Simulation summary

Calculations on Ba2CeGaS5 [No. 36] with DFT-HSE06 yield a calculated least direct gap of 2.11 eV.
Calculations on CsScSnI6 [No. 149] with DFT-HSE06 yield a calculated least direct gap of 3.00 eV, a calculated band gap with spin-orbit coupling of 2.80 eV and a calculated least direct gap with spin-orbit coupling of 2.83 eV.
Calculations on Sr2Si5N8 [No. 31] with GW (G0W0@r2SCAN) yield a calculated least direct gap of 5.10 eV, a quasiparticle weight at valence top of 0.79, a quasiparticle weight at conduction bottom of 0.84, a calculated band gap with spin-orbit coupling of 5.06 eV and a calculated least direct gap with spin-orbit coupling of 5.10 eV. When Sr2Si5N8 (Pmn21) is measured, the optical gap is 4.4 eV (approximate, reflection spectrum) and the band gap is 4.68 eV (orthorhombic, powder, diffuse reflection spectroscopy).
Calculations on Tl3Ce2NdS6 [No. 12] with DFT-HSE06 (remark: 4f levels left out) yield a calculated least direct gap of 2.74 eV.
With DFT-HSE06, we obtain for CsHfCl14 [No. 1] a calculated least direct gap of 1.43 eV and a calculated band gap with spin-orbit coupling of 1.41 eV.
Calculations on CeCuInS3 [No. 63] with DFT-HSE06 yield a calculated least direct gap of 1.15 eV and a calculated band gap with spin-orbit coupling of 0.94 eV.
Calculations on La(CO3)F [P-62m] with GW (G0W0@r2SCAN) yield a calculated least direct gap of 8.77 eV, a quasiparticle weight at valence top of 0.79, a quasiparticle weight at conduction bottom of 0.83, a calculated band gap with spin-orbit coupling of 8.23 eV and a calculated least direct gap with spin-orbit coupling of 8.69 eV.
With r2SCAN+U, we obtain for Cs2Cr(NO3)5 [No. 154] a calculated least direct gap of 3.32 eV.
Calculations on IrPSe [No. 198] with DFT-r2SCAN yield a calculated least direct gap of 2.24 eV and a calculated band gap with spin-orbit coupling of 1.70 eV.
Calculations on Ca2SnSe4 [No. 55] with DFT-HSE06 yield a calculated least direct gap of 0.91 eV, a calculated band gap with spin-orbit coupling of 0.78 eV and a calculated least direct gap with spin-orbit coupling of 0.89 eV.
With DFT-HSE06, we obtain for Rb2NiSnF6 [No. 225] a calculated least direct gap of 4.63 eV and a calculated band gap with spin-orbit coupling of 4.43 eV.
With DFT-HSE06, we obtain for BaTaSbS6 [No. 149] a calculated least direct gap of 1.04 eV, a calculated band gap with spin-orbit coupling of 0.89 eV and a calculated least direct gap with spin-orbit coupling of 0.99 eV.
Calculations on FeH10C8O12 [P-1] with DFT-HSE06 yield a calculated least direct gap of 2.86 eV.
With DFT-HSE06, we obtain for C10H13ClN2O4S [No. 12] a calculated least direct gap of 4.10 eV and a calculated band gap with spin-orbit coupling of 4.10 eV.
With DFT-HSE06, we obtain for C6H16N6NiS2 [No. 2] a calculated least direct gap of 3.49 eV and a calculated band gap with spin-orbit coupling of 3.43 eV.
With DFT-HSE06, we obtain for SrFe2(PO4)2 [P21/c] a calculated least direct gap of 4.03 eV.